EuPS3 (P21/c): theory against experiment

Volume: expt.: 23.32 Å³/atom (diffraction) | calculated: DFT-r2SCAN 23.37 Å³/atom; DFT-PBE 23.72 Å³/atom